Crystal  Symmetry  System  Theory  Remark  Result  measured
monoclinic Au2ClF3  C2  -  LDA  doubtful: it includes the strain energy of another functional's geometry  enthalpy of formation -0.7 eV per atom  -
Mg2Cd3SeSTe3  C2221  -  TPSSh  -  calculated E_g 2.0 eV  -
monoclinic YTaN2O  P21/c  -  HSEsol  -  calculated lowest direct bandgap 2.919 eV  YTaN2O (alloy, Pnma): band gap = 2.1 eV (diffuse reflectance)
orthorhombic SrPbHf2O6  Pmma  Pmma ordered phase, 33% dissimilar pairs  r2SCAN  -  median photon energy of the optical transitions 7.663 eV; energy relative to the Imm2 ordering 0.037 meV/atom  -
tetragonal Ba4Bi2S  I4/mmm  under 1.5 GPa pressure  HSE06  -  cell volume per atom 43 Å³ per atom  -
monoclinic Cd2Hg3ZnTe6  Cm  under 4 GPa pressure  HSE06  -  calculated lowest direct bandgap 0.914 eV  -
tetragonal ScNb4Fe5  P4/mmm  -  MACE-MPA-0 (machine-learned potential)  -  isotropic shear modulus μ (Hill approximation) 63.60 GPa; VRH Young's modulus 168.1 GPa; stiffness matrix element C11 250.8 GPa; stiffness matrix element C12 121.8 GPa; stiffness matrix element C13 112.1 GPa; stiffness matrix element C33 224.7 GPa  -
orthorhombic In3GaAl2P6  C222  -  PBEsol  -  directional harmonic mean hole mass ⟨1/m_h*⟩⁻¹ 0.223 m₀  -
tetragonal SeO3  P-421c  under 4 GPa pressure  HSE06+D3(BJ)  -  calculated E_g 4.2 eV  -
rhombohedral CdSc2S4  R-3m  -  vdW-DF-C09  -  electron effective mass 0.83 m₀  -
rhombohedral YCuF6  R-3  -  HSE06  doubtful: it relaxed to a cell whose proportions differ from the given one's by over 8%  cell volume per atom 15 Å³ per atom  -
orthorhombic NbVNi8  Pmmm  -  SG4  -  mean density of states in a window of roughly ±0.2 eV centred on E_F 1.485 states/eV per atom  -